First-principles data

Al$_{5}$Y$_{4}$La (No. 123)
functional: r2SCAN+SOC
D(E) averaged from about 0.2 eV below to about 0.2 eV above E$_{F}$: 0.354 states/eV per atom

Sc$_{2}$BaAs$_{2}$ (No. 139)
functional: vdW-DF-cx
D(E) averaged from about 0.2 eV below to about 0.2 eV above E$_{F}$: 1.000 states/eV per atom

PoSe3 (Im-3m), (001) surface, 17.6 Å film
functional: r2SCAN+SOC
D(E) averaged from about 0.2 eV below to about 0.2 eV above E$_{F}$: 0.511 states/eV per atom

RuB, (11-20) film, about 7 Å thick, with Co for the outermost Ru
functional: DFT (PBEsol)
D(E) averaged from about 0.2 eV below to about 0.2 eV above E$_{F}$: 0.477 states/eV per atom
spin polarization P close to the Fermi level: -25.10 %
max. atomic spin moment m$_{s}$: 0.515 μ_B

AlRh$_{2}$Nb, film with its surfaces parallel to the (110) planes, approximately 8 Å thick, with Ga on the outermost Al sites
functional: DFT (PBEsol)
D(E) averaged from about 0.2 eV below to about 0.2 eV above E$_{F}$: 0.870 states/eV per atom

Pd$_{2}$IrMg$_{6}$ (10$\bar{1}$0) surface (No. 164), film 7.9 angstroms in thickness
functional: r2SCAN+SOC
remark: doubtful
D(E) averaged from about 0.2 eV below to about 0.2 eV above E$_{F}$: 0.407 states/eV per atom

Zn$_{3}$Cu$_{2}$Ag (110) surface (No. 123), film 6.0 angstroms in thickness
functional: WC
remark: doubtful
D(E) averaged from about 0.2 eV below to about 0.2 eV above E$_{F}$: 0.323 states/eV per atom

ZnMg$_{2}$Si (010) surface (No. 38), film 7.8 angstroms in thickness
functional: HISS
D(E) averaged from about 0.2 eV below to about 0.2 eV above E$_{F}$: 0.369 states/eV per atom

RuPrGe (No. 129)
functional: hybrid DFT (HSE06)
D(E) averaged from about 0.2 eV below to about 0.2 eV above E$_{F}$: 0.523 states/eV per atom
spin polarization P close to the Fermi level: -17.76 %
max. atomic spin moment m$_{s}$: 2.128 μ_B
experimental value: ordered moment 2.39 μB (for Pr, by neutron diffraction)

MnFe3Co (Cm), (010) surface, 3.9 Å film
functional: DFT (PBEsol)
D(E) averaged from about 0.2 eV below to about 0.2 eV above E$_{F}$: 1.379 states/eV per atom
spin polarization P close to the Fermi level: -12.93 %
max. atomic spin moment m$_{s}$: 2.612 μ_B

Ni$_{2}$PtCo$_{3}$, film with its surfaces parallel to the (100) planes, ~11 Å thick, indexed on the ordered crystal's axes, outermost Ni replaced by Fe
functional: BEEF-vdW
D(E) averaged from about 0.2 eV below to about 0.2 eV above E$_{F}$: 1.156 states/eV per atom
spin polarization P close to the Fermi level: -70.76 %
max. atomic spin moment m$_{s}$: 2.906 μ_B

In$_{3}$AuNi$_{2}$Y$_{3}$ (10$\bar{1}$0) surface (No. 189), film 13.0 angstroms in thickness
functional: vdW-DF2
remark: doubtful
D(E) averaged from about 0.2 eV below to about 0.2 eV above E$_{F}$: 0.799 states/eV per atom

CaRuO3 (R-3c)
functional: DFT (PBEsol)
D(E) averaged from about 0.2 eV below to about 0.2 eV above E$_{F}$: 0.796 states/eV per atom
modulus of rigidity (Hill average): 46.15 GPa
Hill-averaged Young's modulus: 126.7 GPa
C11: 300.1 GPa
C12: 159.3 GPa
C13: 110.1 GPa

NbCu2 (P6/mmm), (11-20) surface, 10.6 Å film
functional: WC
D(E) averaged from about 0.2 eV below to about 0.2 eV above E$_{F}$: 0.745 states/eV per atom

GaLa$_{6}$Sb$_{2}$ (10$\bar{1}$0) surface (No. 189), film 14.7 angstroms in thickness
functional: hybrid DFT (HSE06)
D(E) averaged from about 0.2 eV below to about 0.2 eV above E$_{F}$: 1.068 states/eV per atom

TaSiP, film with its surfaces parallel to the (100) planes, ~8 Å thick, indexed on the ordered crystal's axes, outermost Ta replaced by V
functional: hybrid DFT (HSE06)
D(E) averaged from about 0.2 eV below to about 0.2 eV above E$_{F}$: 0.240 states/eV per atom
spin polarization P close to the Fermi level: -45.63 %
max. atomic spin moment m$_{s}$: 1.489 μ_B